Simulation summary

Experimentally, Au3In (Pmmn) has a volume of 17.98 Å³/atom (diffraction). Calculations on Au3In in Pmm2 with DFT-r2SCAN yield a V/N of 19 Å3/atom.

Measurements on HgSe (F-43m) find a volume of 28.07 Å³/atom (diffraction). With MS0, we obtain for HgSe in P42/mnm a V/N of 31 Å3/atom.